{"formula": "MgZn2Hg2Te5", "sg": "Imm2", "xc": "r2SCAN meta-GGA", "volume [Å^3/atom]": 32.3}
{"formula": "TaPd5", "sg": "C2/m", "xc": "MACE-MPA-0 (machine-learned potential)", "formation energy from the elements [eV per atom]": -0.41}
{"formula": "W2IrPt", "sg": "Pmmm", "xc": "vdW-DF-cx", "volume [Å^3/atom]": 15.0}
{"formula": "Ba2CdB2O6", "sg": "C2/m", "xc": "RS-DDH", "calculated bandgap [eV]": 6.19}
{"formula": "Al7P2As3Sb2", "sg": "R3m", "case": "+3% biaxial strain in the (10-10) plane, other dimensions held", "xc": "r2SCAN meta-GGA", "calculated bandgap [eV]": 0.57}
{"formula": "Zn8S5Te3", "sg": "P3m1", "xc": "DFT (PBEsol)", "remark": "without LO-TO splitting", "ω_max(Γ) [cm⁻¹]": 330}
{"formula": "GaAl2As2Sb", "sg": "I-4m2", "case": "under uniaxial strain of +2.25% in the [100] direction", "xc": "TASK", "calculated bandgap [eV]": 1.64}
{"formula": "TiTa2Mn3", "sg": "P4/mmm", "xc": "r2SCAN meta-GGA", "calculated bandgap [eV]": 0.00}
{"formula": "Sr2La2O2Te3", "sg": "C2/m", "xc": "HSE06 hybrid DFT", "calculated bandgap [eV]": 1.67}
{"formula": "ordered Zr0.5Ti0.5", "sg": "P-6m2", "case": "(1+1) SL", "xc": "optPBE-vdW", "density of electronic states g(E) within roughly 0.4 eV on either side of the Fermi level [states/eV per atom]": 1.359}
{"formula": "cristobalite-type AlPO4", "sg": "I-4", "xc": "DFT-LDA", "volume [Å^3/atom]": 15.3, "lab value": "AlPO4 (P3121): volume = 12.86 Å³/atom (diffraction)"}
{"formula": "Ca3SbBrCl2", "sg": "P4/mmm", "xc": "r2SCAN+D4", "volume [Å^3/atom]": 30.5}
{"formula": "Sn3PbS3Se", "sg": "Pmmm", "xc": "DFT (PBEsol)", "remark": "doubtful: the cell and its end members may not have kept one structure", "mixing enthalpy with respect to Pmmm Pb4S3Se and Pmmm Sn4S3Se [meV atom⁻¹]": -0.337}
{"formula": "BaAg2HfSe2S2", "sg": "C2", "xc": "r2SCAN meta-GGA", "formation energy from the elements [eV per atom]": -1.27}
{"formula": "BaYSe2F", "sg": "P4/mmm", "xc": "r2SCAN meta-GGA", "volume [Å^3/atom]": 27.2}
{"formula": "ordered Hf0.5Ti0.5O2", "sg": "C2/m", "xc": "r2SCAN meta-GGA", "lattice parameter a [Å]": 10.84, "lattice parameter b [Å]": 3.926, "c lattice constant [Å]": 7.699, "D_calc [g/cm3]": 6.285, "avg. NN distance rNN [Å]": 1.946, "cell angle beta (conventional cell) [degrees]": 110.5, "lab value": "Hf0.5Ti0.5O2 (Pbcn): density = 7.21 g/cm³"}